First-principles data

Within PBE, a (001)-oriented surface of rutile HfO2 [#136] (4.8 Å thick layer) is found to have a calculated minimum direct band gap of 2.528 eV. As measured, bulk HfO2 (monoclinic, P21/c) has a smallest direct gap of 5.61 eV (powder, 300 K, diffuse reflectance). Within HSE06, a (11-20)-oriented surface of In3P2Sb [#156] (8.6 Å thick layer) is found to have a calculated minimum direct band gap of 1.681 eV. A (111)-oriented surface of Ba2Si [#225] (4.6 Å thick layer) was studied in HSE06, where its calculated minimum direct band gap equals 1.196 eV. ordered Cd0.5Zn0.5Cl2 [#12] was studied in PBE+D3(BJ), where its calculated minimum direct band gap equals 3.837 eV. Within PBE, ordered ScSbSe0.5Te2.5 [#8] (remark: doubtful: the gap is so narrow that the bands may be crossed or inverted) is found to have a calculated minimum direct band gap of 0.213 eV. Within HSEsol, beta-V2O5 [P21/m] is found to have a calculated minimum direct band gap of 3.140 eV. When V2O5 (Pmmn) is measured, the smallest direct gap is 2.3 eV (powder, diffuse reflectance). The (010) surface of Cd3SeTe2 [Imm2] (13.5 Å film) was studied in HSE06@PBE, where its calculated minimum direct band gap equals 1.734 eV. Within HSE06@PBE, RbGaF4 [#119] is found to have a calculated minimum direct band gap of 7.635 eV. A (100)-oriented surface of BaHfTe3 [#62] (12.0 Å thick layer) was studied in PBE, where its calculated minimum direct band gap equals 0.619 eV. A (100) film of Ga2PAs (about 8 Å thick ({11-20} on the underlying hexagonal axes)) was studied in PBE, where its calculated minimum direct band gap equals 1.758 eV. tetragonal scheelite BiVO4 was studied in HSE03, where its calculated minimum direct band gap equals 3.090 eV. The (11-20) surface of K2PdC2 [P-3m1] (7.8 Å film) was studied in HSE06@PBE, where its calculated minimum direct band gap equals 1.881 eV. When bulk K2PdC2 (P-3m1) is measured, the smallest direct gap is 2.55 eV (powder, diffuse reflectance).